[DFT (r2SCAN)] BaSrTi2O6 (Cm): average volume per atom = 12.5 Å^3/atom
[HSE06@PBE] Ca2Ge (Pnma), -1.5% biaxial strain in the (001) plane: calculated energy gap = 0.79 eV
[DFT (PBE)] ordered TiGa0.25Al0.75 (Pmmm), +1% biaxial strain in the (010) plane: maximum first-shell bond length around gallium = 2.853 Å, strain perpendicular to the (010) plane = -0.680 %
[DFT (PBE)] CNbZr (P3m1): enthalpy of formation = -0.56 eV per atom
[DFT (PBEsol)] ordered In0.75Ga0.25Se0.75S0.25, atomically thin sheet, +0.75% biaxial strain in its plane: ionization potential = 6.02 eV
[hybrid DFT (HSE06)] Bi2Sb2Se3Te3 (Pm), -1% biaxial strain in the (001) plane: calculated Eg (direct) = 0.497 eV
[DFT (PBE)] AgCu2Ni (P4/mmm) (remark: doubtful): average DOS within approximately ±0.2 eV of the Fermi level = 0.527 states/eV per atom, ⟨vF⟩ = 4.907 10⁵ m/s
[DFT-LDA] Mo3S4Se2, atomically thin sheet, +0.5% biaxial strain in its plane (remark: doubtful): electron affinity χ = 4.51 eV
[DFT (PBEsol)] B2ScTa (Pmn21), +0.75% biaxial strain in the (010) plane: average volume per atom = 12.0 Å^3/atom
[DFT (PBEsol)] FeNi6Pt (Pmm2), +1% biaxial strain in the (010) plane: average DOS within approximately ±0.2 eV of the Fermi level = 1.270 states/eV per atom, spin polarisation near the Fermi level = -69.88 %, largest local spin magnetic moment μ_spin = 2.881 μ_B, energy difference ΔE with respect to the unstrained lattice = 2.407 meV/atom, average in-plane stress (tensile positive) = 3.668 GPa
[PBE+D3(BJ)] ordered HfS0.5Se1.5 (P-3m1): average volume per atom = 23.5 Å^3/atom
[DFT (PBEsol)] ordered Mg0.5Cd0.5Cu2SiSe4 (Pm), +2% biaxial strain in the (001) plane: maximum first-shell bond length around cadmium = 2.696 Å, strain perpendicular to the (001) plane = -1.903 %
[optB88-vdW] BInN2 (R3m), at 2.5 GPa: orientationally averaged effective hole mass (harmonic average) = 0.336 mₑ
[revPBE] L12 Pt3In (Pm-3m): average volume per atom = 16.8 Å^3/atom [experiment: volume 15.86 Å³/atom (diffraction)]
[vdW-DF-cx] cesium sodium lanthanum chloride (I4/mmm): calculated energy gap = 4.86 eV
[CHGNet 0.3.0 (machine-learned potential)] AlLaNaO6Ta (F-43m): polycrystalline longitudinal elastic wave velocity vl = 6.482 km/s, vt (polycrystal) = 3.434 km/s, Debye temperature from elastic constants = 502.4 K